Simulation summary

Calculations on the (101) surface of Cu2NiCl6 (C2/m) with r2SCAN+U yield an E_surf of 0.04 J m-2.

Calculations on Ti₆N (R3̄) with DFT (r2SCAN) yield a bulk modulus of 140 GPa.

Calculations on the (112̄0) surface plane of CdCN₂ (R3̄m) with DFT (r2SCAN) yield an E_surf of 0.57 J m-2.

Calculations on SrLaIn4 (P-6m2) with the RPA on formation and cohesion (on r2SCAN's orbitals) (remark: from fcc In) yield an energy of formation from the elements within the RPA of -0.49 eV per atom.

With r2SCAN+U+rVV10, we obtain for CrMoF₇ (C222₁) a net magnetic moment μ of 0.00 μ_B/atom.

With r2SCAN+rVV10, we obtain for CrPS₄ (C2/m) a net magnetization per magnetic atom after relaxation of the spin directions of 0.00 μ_B.

With DFT (r2SCAN), we obtain for Ni₃Pt₄ (R3) a maximum on-site magnetic moment of 1.01 μ_B, a magnetisation μ_0M of 0.51 T, an abs(P(E_F)) of 63 % and an energy gain of the FM state over the most stable alternative spin configuration of 82 meV per magnetic atom.

With DFT (r2SCAN), we obtain for Li₄O (R3̄m) an average volume per atom of 11.7 Å³/atom.

Calculations on GeTcO4 (C2/m) (transition: Néel) with r2SCAN linear response yield a T_N^MFA (linear response) of 717 K and a paramagnetic Curie temperature θ_p from linear-response theory of -797 K.

With DFT (r2SCAN), we obtain for RuO3 (Ama2) an E_f of -0.62 eV per atom.

With r2SCAN+rVV10, we obtain for Sc₂GeSe₄ (Fd3̄m) an E_f of -1.39 eV per atom.

With DFT (r2SCAN), we obtain for BaRh₂SiS₆ (C2) a calculated energy band gap of 0.86 eV.

Calculations on Cs₄Cu₄MgCoAlF₂₄ (P2/m) with r2SCAN+U yield a bulk modulus of 45 GPa.

Calculations on the (001) surface plane of Li₄OCl₂ (I4/mmm) with DFT (r2SCAN) yield an ionization potential (IP) of 6.09 eV.

With DFT (r2SCAN), we obtain for VWCu2 (I4/mmm) an E_f of 0.16 eV per atom.

Measurements on VO2 (P21/c) find a volume of 9.84 Å³/atom (diffraction). With r2SCAN+U, we obtain for VO₂ (Cmcm) an average volume per atom of 11.9 Å³/atom.

With hybrid DFT (HSE06), we obtain for KCaBi (P4/nmm) a calculated energy band gap of 1.48 eV.

With hybrid DFT (HSE06), we obtain for KBiScOsO₆ (R3) a calculated smallest direct gap of 2.30 eV, a theoretical density of 7.29 g/cc and a formation energy ΔE_cp relative to the most competing phases of 22 meV per atom.

Calculations on the (102) surface of AcAgOSe (P4/nmm) with DFT (r2SCAN) yield an ionization potential (IP) of 4.15 eV.

With DFT (r2SCAN), we obtain for WBeB (Pnma) a bulk modulus of 273 GPa.

Calculations on LiCu₂BP₂O₈(OH)₂ (C2/c) with DFT (r2SCAN) yield an E_f of -1.88 eV per atom.

With a test of r2SCAN+U's magnetic order (no splitting calculated), we obtain for MgTi₁₄O₂₅ (P1) (remark: not an altermagnet, but too close in energy to one to be ranked) a mean altermagnetic spin-splitting energy calculated with the HSE06 hybrid functional of 0.000 eV.

Calculations on Co₃Ga₄ (P4/mmm) with DFT (r2SCAN) yield an average volume per atom of 13.0 Å³/atom.

With DFT (r2SCAN), we obtain for Lu₆Co₁₉Ru₄ (F4̄3m) a bulk modulus of 156 GPa.

With r2SCAN+U, we obtain for triplite LiFe(SO₄)F an E_f of -2.02 eV per atom.

With DFT (r2SCAN), we obtain for V₂GeN (P6₃/mmc) a theoretical density of 6.58 g/cc, a formation energy ΔE_cp relative to the most competing phases of 50 meV per atom, a cohesive energy of 5.31 eV per atom and an electronic DOS g(E_F) of 0.42 per eV per atom.

Calculations on Ag₂Mn₄GeTe₃ (P4̄m2) with r2SCAN+rVV10 yield an average volume per atom of 24.7 Å³/atom.

With r2SCAN+rVV10, we obtain for Sr(CF₄)₆(PF₆)₂ (R3̄) a lattice energy of 152.2 kJ/mol.

With DFT (r2SCAN), we obtain for Cu2CrVO4 (P2/m) a theoretical density of 5.56 g/cc, a formation energy ΔE_cp relative to the most competing phases of 68 meV per atom and a cohesive energy of 5.22 eV per atom.

Calculations on GaAlGeO₅ (P1̄) (no spin) with r2SCAN+U yield a theoretical density of 5.11 g/cc.

Calculations on MgMnO₂ (I4̄2d) with r2SCAN+U yield a bulk modulus of 122 GPa.

Calculations on Sr₅GeAs₂ (C2/c) with DFT (r2SCAN) yield a net magnetic moment μ of 0.00 μ_B/atom.